We ran PET-OMat-S (machine-learned potential) on intermetallic Pt₂NiRu₃ (No. 160) (remark: without LO-TO splitting) and found that its ω_max(Γ) is 243 1/cm. When BIn₅P₃Sb₃ (No. 156) is calculated with DFT (PBEsol) (remark: without LO-TO splitting), the ω_max(Γ) is 662 1/cm. We ran DFT (PBEsol) on potassium calcium lead chloride (K₂CaPbCl₆) (No. 225) (remark: without LO-TO splitting) and found that its ω_max(Γ) is 280 1/cm. When GeHf₂NbO₈ (No. 65) is calculated with MACE-MPA-0 (machine-learned potential) (remark: without LO-TO splitting), the ω_max(Γ) is 695 1/cm. When intermetallic Ta₃FePd (No. 67) is calculated with MACE-MPA-0 (machine-learned potential) (remark: without LO-TO splitting), the ω_max(Γ) is 187 1/cm. We ran PET-OMat-S (machine-learned potential) on Au3Sn (Fm-3m) (remark: without LO-TO splitting) and found that its ω_max(Γ) is 96 1/cm. When XeF₂ (xenon(II) fluoride) (No. 139) is calculated with DFT-LDA (remark: without LO-TO splitting), the ω_max(Γ) is 492 1/cm. We ran r2SCAN meta-GGA on zirconium tungsten oxide (Zr₇W₆O₃₀) (No. 143) (remark: without LO-TO splitting) and found that its ω_max(Γ) is 969 1/cm. When magnesium cadmium zinc oxide (MgCdZn₂O₄) (No. 119) is calculated with MACE-MPA-0 (machine-learned potential) (remark: without LO-TO splitting), the ω_max(Γ) is 475 1/cm. When ZnSiO3 (Ibam) (+1% uniaxial strain along [001]) is calculated with r2SCAN meta-GGA (remark: without LO-TO splitting), the ω_max(Γ) is 1109 1/cm. When Ti2HfC (P63/mmc) is calculated with r2SCAN meta-GGA (remark: without LO-TO splitting), the ω_max(Γ) is 605 1/cm. When Hg₂S₃SeZn₂ (No. 160) is calculated with Stillinger-Weber (force field) (remark: without LO-TO splitting), the ω_max(Γ) is 428 1/cm. We ran MACE-MPA-0 (machine-learned potential) on intermetallic V₂PdAuNi₈ (No. 115) (remark: without LO-TO splitting) and found that its ω_max(Γ) is 390 1/cm. We ran PET-OMat-S (machine-learned potential) on Cu₂Na₄PSb (No. 38) (remark: without LO-TO splitting) and found that its ω_max(Γ) is 347 1/cm. When ordered NaSi₀.₇₅Ge₀.₂₅ (No. 25) is calculated with PET-OMAD-S (machine-learned potential) (remark: without LO-TO splitting), the ω_max(Γ) is 437 1/cm. When C₇H₇IO₄ (No. 2) is calculated with rVV10 (remark: without LO-TO splitting), the ω_max(Γ) is 3462 1/cm. We ran MACE-MPA-0 (machine-learned potential) on Cu₂HgSe₂Te₂Ti (No. 5) (remark: without LO-TO splitting) and found that its ω_max(Γ) is 269 1/cm. We ran PET-OMat-S (machine-learned potential) on C₂N₂VW₃ (No. 156) (remark: without LO-TO splitting) and found that its ω_max(Γ) is 713 1/cm. When rubidium nickel chloride (Rb₂NiCl₅) (No. 107) is calculated with HISS (remark: without LO-TO splitting), the ω_max(Γ) is 380 1/cm. Experiment gives unstrained HfS2 (P-3m1) a highest zone-centre phonon of 336 cm⁻¹ (single crystal, Raman scattering). We ran r²SCAN+D3(BJ) on HfS₂ (hafnium(IV) sulfide) (No. 164) (in the unit cell of HfSe₂) (remark: without LO-TO splitting) and found that its ω_max(Γ) is 312 1/cm. We ran rev-vdW-DF2 on zirconium titanium vanadium sulfide (Zr₂TiVS₈) (No. 164) (remark: without LO-TO splitting) and found that its ω_max(Γ) is 367 1/cm. When rubidium barium rhodium fluoride (RbBaRhF₆) (No. 216) is calculated with DFT-LDA (remark: without LO-TO splitting), the ω_max(Γ) is 569 1/cm. When CNNaO (No. 160) (under an applied pressure of 4 GPa) is calculated with CHGNet 0.3.0 (machine-learned potential) (remark: without LO-TO splitting), the ω_max(Γ) is 2238 1/cm. When B₂GaMn₅ (No. 140) is calculated with SevenNet-0 (machine-learned potential) (remark: without LO-TO splitting), the ω_max(Γ) is 598 1/cm. We ran DFT-LDA on PoZr (No. 194) (under uniaxial strain of +1.5% in the [11̄00] direction) (remark: without LO-TO splitting) and found that its ω_max(Γ) is 174 1/cm. When BrClSc₂Te₂ (No. 8) is calculated with rVV10 (remark: without LO-TO splitting), the ω_max(Γ) is 314 1/cm. When intermetallic CoPt₁₂Ni₃ (No. 123) is calculated with EAM (force field) (remark: without LO-TO splitting), the ω_max(Γ) is 204 1/cm. We ran MACE-MPA-0 (machine-learned potential) on Ag4TeSe5 (I4/m) (remark: without LO-TO splitting) and found that its ω_max(Γ) is 141 1/cm. We ran PET-OMat-S (machine-learned potential) on CuHfNS (No. 166) (remark: without LO-TO splitting) and found that its ω_max(Γ) is 578 1/cm. When calcium zinc oxide (CaZn₂O₃) (No. 156) is calculated with DFT (PBEsol) (remark: without LO-TO splitting), the ω_max(Γ) is 584 1/cm. We ran PET-OMat-S (machine-learned potential) on Ru12Al2In (I4/m) (remark: without LO-TO splitting) and found that its ω_max(Γ) is 294 1/cm. When magnesium mercury zinc selenide (Mg₂Hg₂ZnSe₅) (No. 44) is calculated with DFT (PBEsol) (remark: without LO-TO splitting), the ω_max(Γ) is 315 1/cm.